DFT results

formula & space group & system & measured & method & result \\
\hline
Pt$_2$Ce & Fd$\bar{3}$m & - & - & r2SCAN+rVV10, corrected for spin-orbit coupling & formation energy -1.08 eV per atom \\
RbScSe$_2$O$_6$ & P6$_3$mc & at the r2SCAN geometry & optical gap = 4.9 eV (298 K, UV-vis diffuse reflectance) & r2SCAN0 & calculated least direct gap 7.02 eV \\